Simulation summary

FeSi-type RuSi [P2<sub>1</sub>3], neutral H interstitial (H<sub>i</sub>), cell size N<sub>atoms</sub> = 32 / GGA-PBE / calculated width of the largest electronic gap close to E<sub>F</sub> 0.294 eV / calculated electronic gap between occupied and empty levels 0.000 eV; vs expt.: undoped RuSi (P213): band gap = 0.26 eV (electrical transport)
Cd<sub>2</sub>SSe [R-3m] / GGA-PBEsol / N(E) within ~0.4 eV of E<sub>F</sub> 0.145 states/eV per atom
intermetallic Fe<sub>2</sub>Ni [Cmme] / r²SCAN / magnetization M 1.97 Bohr magnetons per atom
spinel ZnGa<sub>2</sub>O<sub>4</sub> [Fd-3m], neutral missing Zn atom (VZn), cell size N<sub>atoms</sub> = 28 / PBEsol+D3 / net spin magnetic moment per cell 1.997 μB / maximum spin magnetic moment on a single atom 0.265 μB
tin germanide SnGe [P3m1] / LDA / calculated electronic gap between occupied and empty levels 0.000 eV
intermetallic In<sub>2</sub>Bi [P6<sub>3</sub>/mmc], (11-20) surface, 11.0 Å thick layer / PET-OMat-S (machine-learned potential) / γ<sub>surf</sub> 0.30 J/m²
Cs3Rb3Cl3IBr2 [Cmm2] / HSE06+D4 (remark: doubtful: it includes the strain energy of another functional's geometry) / formation energy referenced to the P4mm phases of CsRbClBr and CsRbClI 4.384 meV per atom
TaN [P-62m], (10-10) surface, 16.5 Å film / GGA-PBEsol / γ<sub>surf</sub> 2.97 J/m²
GeSb<sub>2</sub>Te<sub>4</sub> [R-3m] / PET-MAD-S 1.6 (machine-learned potential) / atomic volume 29.9 A^3/atom
Ga<sub>2</sub>NP [P3m1], (11-20) surface, 5.3 Å thick layer / r²SCAN / CBM depth below vacuum 4.27 eV
6H-ZnS [P6<sub>3</sub>mc], (10-10) surface, 10.9 Å thick layer / HSE06@PBE / calculated minimum vertical band gap 2.098 eV; vs expt.: bulk ZnS (6H, P63mc): band gap = 3.84 eV
MoPt2-type VPt<sub>2</sub> [Immm], (001) surface, 16.8 Å thick layer / MEAM (force field) / γ<sub>surf</sub> 2.91 J/m²
bismuth ruthenium oxide BiRuO<sub>3</sub> [R3c], neutral missing Ru atom (VRu), cell size N<sub>atoms</sub> = 30 / GGA-PBE (remark: doubtful) / N(E) within ~0.4 eV of E<sub>F</sub> 0.641 states/eV per atom
sodium bismuth sulfide NaBiS<sub>2</sub> [Fdd2], (010) surface, 11.6 Å thick layer / GGA-PBEsol / γ<sub>surf</sub> 0.32 J/m²
GeSb2S2Te2 [R3m], sheet, 1 layer / rev-vdW-DF2 / calculated minimum vertical band gap 0.261 eV
rhombohedral Bi2Se3 [R-3m], sheet, 1 layer / PBE+D3(BJ) / calculated energy gap 0.94 eV; vs expt.: Bi2Se3 (tetradymite-type layered, R-3m): optical gap = 0.52 eV (few layers, film, 6 layers, optical absorption)
wurtzite MgO [P63mc], (11-20) surface, 8.3 Å film / r²SCAN / ionisation energy 5.81 eV; vs expt.: MgO (Fm-3m): ionisation energy = 9.1 eV (UPS)
strontium copper oxide SrCu<sub>2</sub>O<sub>3</sub> [Cmmm], (100) surface, 7.8 Å thick layer / GGA-PBEsol / mean nearest-neighbour distance 1.975 angstrom / slab thickness between the outermost nuclei 6.009 angstrom / minimum interatomic distance 1.856 angstrom
indium gallium aluminum nitride In<sub>2</sub>GaAlN<sub>4</sub> [I-4], neutral missing Al atom (VAl), cell size N<sub>atoms</sub> = 32 / GGA-PBE / net spin magnetic moment per cell 3 μB / maximum spin magnetic moment on a single atom 0.731 μB
MnP-type PtSi / SevenNet-l3i5 (machine-learned potential) / atomic volume 15.4 A^3/atom; vs expt.: volume = 14.95 Å³/atom (diffraction)
indium gallium aluminum nitride In<sub>3</sub>GaAl<sub>2</sub>N<sub>6</sub> [P3m1], neutral Ga-on-Al antisite (GaAl) (site 2 of 2), relative to the pure elements, supercell of 36 atoms / LDA (remark: doubtful: it includes the strain energy of another functional's geometry) / formation energy 1.68 eV
tantalum niobium tungsten selenide TaNbW<sub>2</sub>Se<sub>8</sub> [Pmm2] / r²SCAN+D3(BJ) / cell length a 3.373 angstrom / unit-cell edge length b 12.95 angstrom / unit cell dimension c 5.857 angstrom
nickel arsenide NiAs<sub>2</sub> [C2/c], (001) surface, 13.1 Å thick layer / GGA-PBE (remark: doubtful: it includes the strain energy of another functional's geometry) / γ<sub>surf</sub> 1.03 J/m²
zirconium titanium nitride Zr<sub>2</sub>TiN<sub>3</sub> [Immm] / LDA / N(E) within ~0.2 eV of E<sub>F</sub> 0.385 states/eV per atom